{"compound": "layered NbLiO2", "method": "an independent-particle absorption spectrum (r2SCAN+rVV10, shifted to HSE06's gap)", "theoretical optical absorption edge minus bandgap [eV]": 0.00, "birefringence (λ = 589 nm)": 1.347, "n at 589 nm": 3.13}
{"compound": "triclinic GaInMgTe2Se2", "space_group": "P1", "method": "AMSET (on r2SCAN's bands)", "μe in the photodiode [cm²/Vs]": 278.1, "hole mobility in the photodiode [cm²/Vs]": 66.2}
{"compound": "monoclinic InNaSb2", "space_group": "P21", "method": "r2SCAN+rVV10", "phonon thermal conductivity κph in the direction where it is highest, from the Boltzmann equation with r2SCAN at 300 K [W/m·K]": 0.69}
{"compound": "calcite-type GaBO3", "method": "r2SCAN+rVV10", "average volume per atom [Å^3/atom]": 8.5, "experiment": "volume 8.53 Å³/atom (100 K, diffraction)"}
{"compound": "tetragonal Be2LiBO4", "space_group": "I-42m", "system": "temperature: 300", "method": "Boltzmann equation in r2SCAN", "average κL (r2SCAN, 300 K) [W/m·K]": 87.0, "lowest principal lattice thermal conductivity at 300 K from the phonon Boltzmann equation with r2SCAN force constants [W/m·K]": 85.20, "lattice thermal conductivity anisotropy ratio κ_max/κ_min at 300 K (BTE, r2SCAN)": 1.06, "mean fractional phonon linewidth at T = 300 K from r²SCAN Boltzmann transport calculations [%]": 0.31, "off-diagonal share of the lattice thermal conductivity at 300 K from r2SCAN Boltzmann transport [%]": 0.36}
{"compound": "trigonal Sc2BiTe3", "space_group": "P-3m1", "method": "r2SCAN+D4", "theoretical density [g/cm3]": 6.00, "decomposition energy ΔEd (compound minus competing phases) [meV atom⁻¹]": 59, "density of states at the Fermi energy [per eV per atom]": 0.16}
{"compound": "orthorhombic Pt4Cu2SiB2S10", "space_group": "P2221", "system": "temperature: 300", "method": "Boltzmann equation in PET-MAD, on a structure that the potential relaxed and DFT didn't", "directionally averaged lattice contribution to the thermal conductivity at 300 K (MLFF + BTE) [W/m·K]": 11.75, "maximum directional lattice thermal conductivity κ_lat at T = 300 K (BTE with MLIP force constants) [W/m·K]": 15.43, "lattice thermal conductivity along the least conductive direction at 300 K (BTE, machine-learned potential) [W/m·K]": 4.83, "ratio of κL along the most conductive direction to that along the least conductive at 300 K (Boltzmann transport, ML interatomic potential)": 3.19, "κL,avg (300 K, isotopically pure, BTE, MLIP) [W/m·K]": 12.03, "mode-averaged relative phonon linewidth ⟨Γ/ω⟩ (MLFF + BTE, 300 K) [%]": 0.96}
{"compound": "orthorhombic Cd5Si2As6", "space_group": "P212121", "method": "r2SCAN+rVV10", "theoretical density [g/cm3]": 5.62, "decomposition energy ΔEd (compound minus competing phases) [meV atom⁻¹]": 100, "cohesive energy per atom [eV atom⁻¹]": 2.74}
{"compound": "tetragonal InCuSiTe4", "space_group": "I-4", "method": "r²SCAN", "magnetic moment per atom [μ_B/atom]": 0.00}
{"compound": "tetragonal Pd5Ni2", "space_group": "I4/mmm", "method": "r²SCAN", "theoretical density [g/cm3]": 11.21, "decomposition energy ΔEd (compound minus competing phases) [meV atom⁻¹]": 27, "cohesive energy per atom [eV atom⁻¹]": 4.25, "density of states at the Fermi energy [per eV per atom]": 1.09}
{"compound": "triclinic Mn7FeO18N", "space_group": "P1", "method": "r2SCAN+U", "maximum magnetic moment on an individual atom [μB]": 3.89, "magnetization [T]": 0.00, "energy of the lowest non-ferromagnetic order relative to the ferromagnetic state [meV per magnetic atom]": -27}
{"compound": "fluorite CeO2", "space_group": "Fm-3m", "system": "without spin polarization", "method": "HSE06+D3", "average volume per atom [Å^3/atom]": 12.8, "experiment": "CeO2 (Fm-3m): volume 13.20 Å³/atom (diffraction)"}
{"compound": "orthorhombic Sc3GeTe2", "space_group": "Immm", "method": "r2SCAN+rVV10", "magnetic moment per atom [μ_B/atom]": 0.00}
{"compound": "cinnabar HgTe", "system": "temperature: 300, bands: hse06, carriers: holes, doping: 19", "method": "perturbation theory (r2SCAN)", "ε∞ (AMSET input)": 14.4}
{"compound": "rhombohedral AsPO4", "space_group": "R3", "method": "r2SCAN+rVV10", "theoretical density [g/cm3]": 3.44, "decomposition energy ΔEd (compound minus competing phases) [meV atom⁻¹]": 59, "cohesive energy per atom [eV atom⁻¹]": 4.83}
{"compound": "brannerite-type V2MnO6", "method": "PBEsol+U, of the electrons alone, at long wavelengths", "optical index n": 2.552, "refractive index anisotropy (Δn)": 0.302}